pseudowollastonite-type SrGeO₃ [C2/c] by DD-RSH-CAM with spin-orbit coupling => calculated band gap 7.62 eV; vs experiment: band gap 5.2 eV (optical transmission)